DFT results

DFT (PBEsol) run on Ga6PAs5 in P3m1 finished: computed largest energy gap near the Fermi level = 0.567 eV, computed HOMO-LUMO energy gap ΔE_HL = 0.567 eV
PBE+D3 run on In2SeS in P63mc finished: computed largest energy gap near the Fermi level = 0.588 eV, computed HOMO-LUMO energy gap ΔE_HL = 0.588 eV
HSE06 hybrid DFT run on trigonal Se, neutral Se self-interstitial (Se(i)), 27-atom host supercell finished: computed largest energy gap near the Fermi level = 0.604 eV, computed HOMO-LUMO energy gap ΔE_HL = 0.604 eV; vs experiment: undoped Se (P3121): band gap 1.8 eV (0 K)
HSE06@PBE run on thortveitite-type In2Ge2O7 in C2/m, neutral Ge interstitial, 33-atom cell finished: computed largest energy gap near the Fermi level = 1.821 eV, computed HOMO-LUMO energy gap ΔE_HL = 0.921 eV; vs experiment: undoped In2Ge2O7 (C2/m): band gap 4.43 eV
HSE06 hybrid DFT run on In4AlP5 in Cm finished: computed largest energy gap near the Fermi level = 1.903 eV, computed HOMO-LUMO energy gap ΔE_HL = 1.903 eV; vs experiment: Al0.2In0.8P (P63mc): band gap 1.8 eV (nanostructure, 300 K, broad cathodoluminescence peak assigned to the shell)
DFT (PBE) run on Cu2ZnSnS4 in I-4, under -0.8% of biaxial strain in the (001) plane finished: computed largest energy gap near the Fermi level = 0.544 eV, computed HOMO-LUMO energy gap ΔE_HL = 0.154 eV
DFT (PBE) run on ScCu2InO4 in P-3m1 finished: computed largest energy gap near the Fermi level = 0.663 eV, computed HOMO-LUMO energy gap ΔE_HL = 0.663 eV
r2SCAN meta-GGA run on rhombohedral K2Sn2O3, Bi substituting for Sn (Bi(Sn)), 1/8 substitution (remark: doubtful) finished: computed largest energy gap near the Fermi level = 0.874 eV
BLYP run on Cs3RbF4 in Pm-3m, Ba substituting for Rb, 1 in 4 finished: computed largest energy gap near the Fermi level = 5.238 eV, computed HOMO-LUMO energy gap ΔE_HL = 0.000 eV
r2SCAN meta-GGA run on Cd2ZnS3 in P3m1, Sb substituting for S (Sb(S)) (next to 4 Cd), 1/12 substitution (remark: doubtful: the moment doesn't fit the electron count, so bands are partly filled on this k-mesh) finished: computed largest energy gap near the Fermi level = 0.466 eV, computed HOMO-LUMO energy gap ΔE_HL = 0.000 eV
DFT (PBEsol) run on SnSiO4 in C2221, Bi substituting for Sn (Bi(Sn)), 1/4 substitution finished: computed largest energy gap near the Fermi level = 1.819 eV, computed HOMO-LUMO energy gap ΔE_HL = 0.353 eV
HSE06 hybrid DFT run on MgZn3O4 in Amm2, neutral vacancy on the Mg sublattice (V(Mg)), 32-atom host supercell finished: computed largest energy gap near the Fermi level = 1.542 eV, computed HOMO-LUMO energy gap ΔE_HL = 0.366 eV, total spin moment per cell = 2 μB, maximum site-projected spin moment = 0.394 μB; vs experiment: Mg0.25Zn0.75O (alloy, wurtzite, P63mc): band gap 3.8 eV (film, 300 K, optical absorption)
HSE06@PBE run on Mg2SnGeO6 in R3, neutral Ge-on-Mg antisite (site 1 of 2), 40-atom cell finished: computed largest energy gap near the Fermi level = 2.520 eV, computed HOMO-LUMO energy gap ΔE_HL = 2.438 eV
HSE06@PBE run on Mg2Zn3S5 in Cm finished: computed largest energy gap near the Fermi level = 3.579 eV, computed HOMO-LUMO energy gap ΔE_HL = 3.579 eV
HSE06@PBE run on CaCdF4 in R-3m, neutral Cd self-interstitial (Cd(i)), 24-atom host supercell finished: computed largest energy gap near the Fermi level = 3.956 eV, computed HOMO-LUMO energy gap ΔE_HL = 3.956 eV
HSE06@PBE run on Cd4HgS5 in Cm finished: computed largest energy gap near the Fermi level = 1.386 eV, computed HOMO-LUMO energy gap ΔE_HL = 1.386 eV